First-principles data

pyrite-type iridium(IV) sulfide, niobium-for-iridium substitution (Nb_Ir), substitution level 1/8 | r2SCAN (remark: doubtful) | electronic density of states near the Fermi level (within about 0.4 eV) 0.327 states/eV per atom
rock-salt RbCl (Fm-3m), (001) surface, 16.3 Å film | PBE0@PBE | conduction band minimum below the vacuum level 0.64 eV [measured: RbCl (Fm-3m): electron affinity = 0.5 eV (film, photoelectric yield with synchrotron radiation)]
trigonal Ge₃Si (No. 156), phosphorus-for-silicon substitution (P_Si) (site 2 of 2), substitution level 1/8 | PBEsol | calculated gap between the highest occupied and lowest unoccupied levels 0.000 eV
(110)-oriented orthorhombic FeCo₂Pt surface (No. 47), 6.3 Å thick layer | r2SCAN (remark: doubtful: it includes the strain energy of another functional's geometry) | surface energy σ 1.93 J/m^2
Li2CdGeO4 (Pmn21) | LDA | volume 11.3 Å³ per atom [measured: volume = 11.65 Å³/atom (diffraction)]
(010)-oriented monoclinic Ta₅NbC₆ surface (No. 12), 9.5 Å thick layer | PBE | electronic density of states near the Fermi level (within about 0.2 eV) 0.394 states/eV per atom
rhombohedral CdInAlO₄ (No. 160) | PBEsol | volume 12.2 Å³ per atom
(001)-oriented rutile-type vanadium(II) fluoride surface, 6.6 Å thick layer | PBE | average nearest-neighbor distance 2.025 Å | slab thickness d between the centres of the outermost atoms 4.833 Å | separation of the closest pair of atoms 2.014 Å
rhombohedral MgZn₄O₅ (No. 160), neutral vacancy on the oxygen sublattice (V_O) (site 3 of 5), supercell of 30 atoms | PBE | mean radial shift ⟨Δr⟩ of the defect's first neighbours (negative if inward) -0.183 Å | maximum host-atom displacement 0.252 Å
delta-GaSe (P63mc), sheet, 2 layers | PBE0@PBE | conduction band minimum below the vacuum level 3.34 eV [measured: GaSe (phase not stated): electron affinity = 3.35 eV]
thiospinel LiTi₂S₄ | r2SCAN (remark: doubtful) | volume 18.6 Å³ per atom
beta-Si3N4 (P63/m), (0001) surface, 4.4 Å film | PBE | calculated electronic band gap 1.30 eV [measured: bulk Si3N4 (amorphous): band gap = 5.0 eV (approximate value)]
trigonal ScAlB₂N₄ (No. 156) | PBE (remark: doubtful: the cell and its end members may not have kept one structure) | mixing enthalpy with respect to P3m1 AlBN₂ and P3m1 ScBN₂ 26.00 meV atom⁻¹
monoclinic molybdenum ditelluride (No. 11) | PBE+D3(BJ) | electronic density of states near the Fermi level (within about 0.4 eV) 0.365 states/eV per atom
trigonal BaSr₂Sn₃O₉ (No. 164) | LDA (remark: doubtful: the cell and its end members may not have kept one structure) | mixing enthalpy with respect to Pm3̄m BaSnO₃ and Pm3̄m SrSnO₃ 0.753 meV atom⁻¹
Hf3CN2 (P21/m) | PBEsol | volume 11.6 Å³ per atom
(010)-oriented monoclinic lanthanum tantalate surface (No. 13), 11.3 Å thick layer | PBE0@PBE | VBM depth below vacuum 8.28 eV
Sr4AlGa3Si4H4 (P3m1) | r2SCAN | average electron effective mass 0.28 mₑ
orthorhombic Sn₂SiGeO₈ (No. 71) | PBEsol | volume 10.3 Å³ per atom
SnSi3CGe3 (Cm) | SevenNet-0 (machine-learned potential) | volume 20.2 Å³ per atom
BCT-zinc(II) oxide, nitrogen-for-oxygen substitution (N_O), substitution level 1/16 | PBEsol | total spin moment per cell 0.927 μ_B | highest spin magnetic moment among all atomic sites 0.286 μ_B
SnGe3SSe3 (Pm), Bi substituting for Se (next to 2 Ge and 1 Sn), 1 in 12 | LDA | calculated largest spacing between adjacent energy levels near the Fermi level 0.250 eV | calculated gap between the highest occupied and lowest unoccupied levels 0.000 eV
(100)-oriented tetragonal hafnium titanate surface (No. 119), 3.9 Å thick layer | PBEsol | VBM depth below vacuum 7.25 eV
(010)-oriented orthorhombic ZrTi₂N₃ surface (No. 71), 8.8 Å thick layer | PBE | WF 2.60 eV